| Formula | Space group | Case | expt. | Theory | Remark | Cell volume per atom [A^3/atom] |
|---|---|---|---|---|---|---|
| CoCu<sub>3</sub> | Pmmm, No. 47 | - | - | DFT-PBEsol | - | 11.1 |
| Ga<sub>2</sub>AlB<sub>6</sub> | R-3m, No. 166 | - | - | DFT-r2SCAN | - | 9.1 |
| beta-Nb<sub>2</sub>N | P-31m, No. 162 | - | - | DFT-PBEsol | - | 13.2 |
| Ir<sub>3</sub>Mn | Pm-3m, No. 221 | - | - | DFT-r2SCAN | - | 13.9 |
| Zn<sub>2</sub>Pt<sub>2</sub>Si | P-3m1, No. 164 | - | - | r²SCAN+SOC | - | 15.6 |
| BiMoAs | C2/m, No. 12 | - | - | OFR2 | - | 22.4 |
| Al<sub>2</sub>GaAs<sub>3</sub> | C222, No. 21 | - | - | DFT (LDA) | - | 22.3 |
| PbSn<sub>5</sub>Te<sub>6</sub> | P-31m, No. 162 | - | - | PET-OMat-S (machine-learned potential) | - | 33.9 |
| Ir<sub>2</sub>CoScB<sub>2</sub> | Cccm, No. 66 | - | - | DFT-HSE06 | - | 11.9 |
| 2H-NbS<sub>2</sub> | - | -1.2% biaxial strain in the (0001) plane | - | DFT (LDA) | - | 17.2 |
| ZrHfGe<sub>2</sub>O<sub>8</sub> | I-4m2, No. 119 | +1.5% biaxial strain in the (100) plane | - | DFT-r2SCAN | - | 11.9 |
| Mo<sub>2</sub>Zr<sub>2</sub>CN<sub>3</sub> | Cmmm, No. 65 | - | - | DFT-PBEsol | - | 11.0 |
| Bi<sub>3</sub>SbSe<sub>2</sub>Te<sub>4</sub> | Pm, No. 6 | - | - | HSE06+D3(BJ) | - | 30.1 |
| TlCaSbBr<sub>2</sub>Cl<sub>4</sub> | C2, No. 5 | -3% uniaxial strain along [001] | - | DFT-r2SCAN | - | 33.6 |
| SnAuAs | R3m, No. 160 | - | - | MS2 | - | 28.8 |
| GaCuIrMg | F-43m, No. 216 | - | - | rVV10+SOC | - | 14.7 |
| Ti2WAl3 | P2/m | - | - | DFT-PBEsol | - | 15.4 |
| Al<sub>2</sub>Se<sub>2</sub>ClBr | Cm, No. 8 | - | - | BLYP+D3 | - | 28.6 |
| InPdNb<sub>4</sub> | P2/m, No. 10 | - | - | DFT-PBEsol | - | 17.4 |
| AlRuBa<sub>2</sub>O<sub>6</sub> | Fm-3m, No. 225 | - | - | DFT-HSE06 | not the ground state | 12.2 |
| As<sub>2</sub>CuO<sub>4</sub> | P4/ncc, No. 130 | - | As2CuO4 (P42/mbc): volume = 14.65 Å³/atom (diffraction) | DFT-HSE06 | not the ground state | 13.3 |
| Al<sub>2</sub>GaN<sub>3</sub> | Cmc2<sub>1</sub>, No. 36 | - | - | PET-OMAD-S (machine-learned potential) | - | 10.8 |
| Al<sub>5</sub>Cu<sub>4</sub>Ru | P4/mmm, No. 123 | - | - | DFT-PBEsol | - | 13.0 |
| SrO<sub>2</sub> | Immm, No. 71 | at 10 GPa | SrO2 (I4/mmm) at ambient pressure: volume = 13.76 Å³/atom (diffraction) | vdW-DF3-opt2 | - | 13.7 |
| In2Al5Sb4As3 | R3m | at 1 GPa | - | DFT-HSE06 | - | 27.6 |
| W<sub>5</sub>Ta | Cmmm, No. 65 | -3.6% uniaxial strain along [001] | - | DFT-PBEsol | - | 15.7 |
| NbTaHfC<sub>3</sub> | Imm2, No. 44 | -1.5% uniaxial strain along [100] | - | DFT-HSE06 | - | 11.3 |
| Al<sub>2</sub>ZrSr<sub>3</sub>O<sub>9</sub> | P-3m1, No. 164 | - | - | MS-B86bl | - | 12.3 |
| AlAsO<sub>4</sub> | I-4, No. 82 | - | AlAsO4 (P3121): volume = 13.68 Å³/atom (diffraction) | DFT-r2SCAN | - | 16.4 |
| Hg<sub>7</sub>S<sub>5</sub>Se<sub>2</sub> | R3m, No. 160 | - | - | PET-OMAD-S (machine-learned potential) | - | 26.3 |
| PtSi<sub>4</sub>C<sub>4</sub>Sn | P3m1, No. 156 | +0.5% biaxial strain in the (11-20) plane | - | HSE12s+SOC | - | 12.6 |
| SnCu<sub>3</sub> | P6<sub>3</sub>/mmc, No. 194 | +1.5% biaxial strain in the (11-20) plane | unstrained SnCu3 (Cmcm): volume = 14.27 Å³/atom (293 K, diffraction) | DFT-r2SCAN | - | 14.2 |